Simulation summary

Within DFT-PBEsol, orthorhombic Cu<sub>4</sub>Ni<sub>8</sub>Nb<sub>3</sub>Ta in Fmm2, orthorhombic is found to have a density of electronic states g(E) within roughly 0.4 eV on either side of the Fermi level of 0.621 states/eV per atom and an excess enthalpy over a mechanical mixture of Pmmn NbNi<sub>2</sub>Cu and Pmmn TaNi<sub>2</sub>Cu of 0.018 meV per atom.
A neutral S-on-Sn antisite (next to 2 Se and 4 Te) in Sn2SSeTe2 in C2/m (36-atom cell, from the pure elements) was studied in DFT-PBEsol, where its E<sub>form</sub> equals 1.33 eV.
A (11-20) film of KTl (about 11 Å thick, with Hg for the outermost Tl) was studied in HISS+SOC, where its calculated E<sub>gap</sub> equals 0.00 eV.
orthorhombic AgCNS in Pnnm, orthorhombic was studied in HSEsol, where its calculated largest eigenvalue gap in the neighborhood of the Fermi level equals 3.317 eV and its calculated energy gap between occupied and unoccupied states equals 3.317 eV. When AgCNS (C2/c) is measured, the band gap is 3.4 eV (powder, nanostructure, diffuse reflectance).
Within DFT-r2SCAN, the tetragonal GaPt<sub>2</sub>Fe(100) surface in I4/mmm, tetragonal (7.8-Å-thick slab) is found to have a calculated E<sub>gap</sub> of 0.00 eV.
A neutral palladium monovacancy in tetragonal Ga<sub>2</sub>ZnPdSr in I-4m2, tetragonal (simulation box of 25 atoms) was studied in DFT-r2SCAN, where its mean outward displacement of first-shell atoms from the defect site equals 0.002 Å and its largest atomic shift in the host crystal equals 0.234 Å.
Within DFT-HSE06, the tetragonal NiPt<sub>3</sub>Fe<sub>4</sub>(110) surface in P4/mmm, tetragonal (5.6-Å-thick slab) is found to have a magnetic moment per atom of 1.92 μB per atom.
tetragonal Ni<sub>2</sub>PtMn in I-4m2, tetragonal was studied in DFT-PBEsol, where its a-axis length equals 3.622 Å and its length of lattice vector c equals 7.312 Å.